Compound	Space group	Functional	Remark	Bulk modulus divided by modulus of rigidity	vl [km/s]	Transverse sound velocity [km/s]	Average speed of sound [km/s]	Debye temperature θD [K]	Glass limit of κ_lat [W/m·K]	experimental value
Na₂Sn(C₂O₄)₂	C2/c, monoclinic	r²SCAN	-	1.65	4.05	2.34	2.60	333	0.90	-
KMgH₉C₂O₁₀	P1̄, triclinic	r²SCAN	-	1.99	5.50	3.02	3.36	480	1.5	-
SmCu4Ag	F-43m	r²SCAN	metallic, and in good metals electrons carry most of the heat	2.95	4.24	2.05	2.30	277	0.76	-
Rb₂As₃	Fmmm, orthorhombic	r2SCAN+rVV10	-	2.09	2.65	1.44	1.60	147	0.29	-
Ca₁₂Be₁₇O₂₉	F4̄3m, cubic	r²SCAN	-	1.71	8.66	4.97	5.52	722	2.0	-
MgZrGaAl	Pmmm	r²SCAN	metallic, and in good metals electrons carry most of the heat	1.28	6.21	3.84	4.23	481	1.1	-
SrBi2IrO6	P21/c	r²SCAN	-	1.87	3.88	2.17	2.41	293	0.76	-
NbRuRhAu	Pmmm	r²SCAN	metallic, and in good metals electrons carry most of the heat	2.05	5.52	3.00	3.35	402	1.0	-
La₂InSn₂	P4/mbm, tetragonal	r²SCAN	metallic, and in good metals electrons carry most of the heat	2.03	3.59	1.96	2.18	208	0.43	-
Ni₇Rh₃	C2/m, monoclinic	r²SCAN	metallic, and in good metals electrons carry most of the heat	2.17	5.97	3.19	3.56	467	1.3	-
CeCu2Si2	I4/mmm	r²SCAN	metallic, and in good metals electrons carry most of the heat	1.46	5.75	3.44	3.81	446	1.1	Debye temperature = 200 K (approximate)
stillwellite-type BaBPO₅	-	r²SCAN	-	1.91	6.01	3.34	3.72	473	1.3	-
La₂RhGe₃	P6/mmm, hexagonal	r²SCAN	metallic, and in good metals electrons carry most of the heat	1.71	4.67	2.68	2.97	312	0.69	-
Pb₂CdO₂Cl₂	C2/m, monoclinic	r2SCAN+rVV10	-	2.28	2.87	1.51	1.69	181	0.43	-
Hf₄Pd	I4/mmm, tetragonal	r²SCAN	metallic, and in good metals electrons carry most of the heat	2.43	3.71	1.91	2.14	232	0.56	-
θ-Ni₂Si	P6₃/mmc, hexagonal	r²SCAN	metallic, and in good metals electrons carry most of the heat	3.35	6.49	3.00	3.38	457	1.4	-
Hf₂Ni₉Sb	P4/mmm, tetragonal	r²SCAN	metallic, and in good metals electrons carry most of the heat	2.10	5.35	2.89	3.22	413	1.1	-
CoRhTeO₆	P3̄1c, trigonal	r2SCAN+U	-	2.13	6.13	3.29	3.67	491	1.4	-
La₃Ni₂Ge₂	Immm, orthorhombic	r²SCAN	metallic, and in good metals electrons carry most of the heat	3.24	3.83	1.79	2.02	209	0.50	-
GePO₃F	P2₁/c, monoclinic	r2SCAN+rVV10	-	1.12	3.88	2.48	2.72	335	0.84	-
Ni₂CuAl₄	R3̄m, rhombohedral	r²SCAN	metallic, and in good metals electrons carry most of the heat	2.13	6.66	3.58	4.00	503	1.4	-
Ti₂NiRu	P4/mmm, tetragonal	r²SCAN	metallic, and in good metals electrons carry most of the heat	2.52	6.24	3.18	3.56	440	1.2	-
Y₂Ni₂Ag₃	Cmmm, orthorhombic	r²SCAN	metallic, and in good metals electrons carry most of the heat	2.69	4.11	2.05	2.30	257	0.64	-
Rh4AgZn5	P4/mmm	r²SCAN	metallic, and in good metals electrons carry most of the heat	2.37	5.06	2.63	2.94	366	1.0	-
BaPt₂Sb	R3̄m, rhombohedral	r2SCAN+rVV10	metallic, and in good metals electrons carry most of the heat	2.79	3.29	1.62	1.82	185	0.42	-
Ca₂NiPtP₂	Pmc2₁, orthorhombic	r²SCAN	-	1.86	5.38	3.01	3.35	376	0.90	-
HfTiMn₂Ir₂Al₂	P4̄m2, tetragonal	r²SCAN	-	2.41	4.89	2.53	2.83	340	0.90	-
ZnAlVO4	Imma	r2SCAN+U	-	2.26	8.01	4.22	4.72	651	2.0	-
kyanite (Al₂SiO₅)	-	r²SCAN	-	1.43	10.1	6.05	6.69	952	2.8	longitudinal speed of sound = 9.211 km/s (polycrystal, 97.6% dense, ultrasonic pulse transmission), transverse speed of sound = 5.371 km/s (polycrystal, 97.6% dense, ultrasonic pulse transmission); Al2SiO5 (Pnnm): mean speed of sound = 6.204 km/s (measured elastic constants); Al2SiO5 (sillimanite, Pnma): Debye temperature = 772 K (from elastic constants)
Ti3MnC2As2	P3m1	r²SCAN	metallic, and in good metals electrons carry most of the heat	1.68	7.05	4.06	4.51	574	1.5	-
(NS2)(AsF6)	C2/m	r2SCAN+rVV10	-	2.80	3.14	1.54	1.73	209	0.57	-
ZrNi₂Pt	Cmcm, orthorhombic	r²SCAN	metallic, and in good metals electrons carry most of the heat	2.54	5.11	2.60	2.91	359	0.98	-